Within MACE-MPA-0 (machine-learned potential), CuAlSiTe4 (I-4) is found to have a bulk modulus B of 33 GPa.

Within HSE12, NbRuCo (P63/mmc) is found to have a bulk modulus B of 286 GPa.

InGaAl2BAs5 (Cm) was studied in PET-OMAD-S (machine-learned potential), where its bulk modulus B equals 70 GPa.

Within PET-MAD-S 1.6 (machine-learned potential), Ca2SrAl2As4 (C2/m) is found to have a bulk modulus B of 42 GPa.

Within PET-OMat-S (machine-learned potential), Cu2HgZrS2Te2 (C2) is found to have a bulk modulus B of 52 GPa.

Within MACE-MPA-0 (machine-learned potential), cesium hexabromoplatinate(IV) (Fm-3m) (using the Cs2NpBr6 cell parameters) is found to have a bulk modulus B of 6 GPa.

NbFe2Pd8 (C2/m) was studied in PET-OMat-S (machine-learned potential), where its bulk modulus B equals 160 GPa.

Ni4CuAl3 (Pmmm) was studied in r2SCAN meta-GGA, where its bulk modulus B equals 180 GPa.

Within r2SCAN meta-GGA, dicobalt arsenide (I4/mmm) is found to have a bulk modulus B of 201 GPa.

Within DFT (PBEsol), Mn2Co4AlSn (R-3m) is found to have a bulk modulus B of 203 GPa.

Within PET-OMat-S (machine-learned potential), LaNi4In (Cmmm) is found to have a bulk modulus B of 117 GPa.

Within rev-vdW-DF2, strontium dibromide (R-3m) is found to have a bulk modulus B of 15 GPa.

YZn2Al (P63/mmc) (using the YPd2Al cell parameters) was studied in r2SCAN meta-GGA, where its bulk modulus B equals 80 GPa.

Within PET-OMAD-S (machine-learned potential), Y4SSe5 (C2/m) is found to have a bulk modulus B of 41 GPa.

Mg5RhAg (P4/mmm) was studied in DFT (PBEsol), where its bulk modulus B equals 60 GPa.

Within r2SCAN meta-GGA, MnCr2Co5 (Cmmm) is found to have a bulk modulus B of 294 GPa.

Within r2SCAN meta-GGA, Re5Fe (Cmmm) (using the Mn5Fe cell parameters) (remark: doubtful: a control may not isolate what it is meant to, or may not be quite as described) is found to have a bulk modulus B of 514 GPa.

HfV2C2 (C2/m) (chemically ordered, C2/m) was studied in PET-OMAD-S (machine-learned potential), where its bulk modulus B equals 203 GPa.

Within DFT (PBEsol), Al5Sb3As2 (C2) is found to have a bulk modulus B of 60 GPa.

Within DFT (PBEsol), Ba2Ni2Sn (C2/c) is found to have a bulk modulus B of 51 GPa.

BaSrZnLaTe4 (P2/m) was studied in r2SCAN meta-GGA, where its bulk modulus B equals 32 GPa.

Within MACE-MPA-0 (machine-learned potential), ScRh2Ga (Cmcm) is found to have a bulk modulus B of 125 GPa.

Ir4Ni3Ag (P-4m2) was studied in MACE-MPA-0 (machine-learned potential), where its bulk modulus B equals 243 GPa.

Within r2SCAN meta-GGA, BaLuTe2H (P4/mmm) is found to have a bulk modulus B of 44 GPa.

Hf4Ir3Au (Pm) was studied in SevenNet-l3i5 (machine-learned potential), where its bulk modulus B equals 135 GPa.

Nb8Fe (Fmmm) was studied in MEAM (force field), where its bulk modulus B equals 173 GPa.

Within SevenNet-l3i5 (machine-learned potential), VCrC (P-31m) is found to have a bulk modulus B of 239 GPa.

Co3AlCu2 (Amm2) was studied in MACE-MPA-0 (machine-learned potential), where its bulk modulus B equals 144 GPa.

MgY (Pm-3m) (using the MgLa cell parameters) was studied in DFT (PBEsol), where its bulk modulus B equals 29 GPa. Measurements on unstrained MgY (Pm-3m) find a bulk modulus of 42 GPa (Voigt average from measured stiffnesses).

Within DFT (PBEsol), potassium hydrogen fluoride (P63/mmc) is found to have a bulk modulus B of 23 GPa. Experiment gives KHF2 (I4/mcm) a bulk modulus of 25.1 GPa (powder).

Within MACE-MPA-0 (machine-learned potential), InAl3BAs5 (Cm) is found to have a bulk modulus B of 73 GPa.

Cr11Si5 (Pm-3m) was studied in DFT (PBEsol) (remark: doubtful), where its bulk modulus B equals 218 GPa.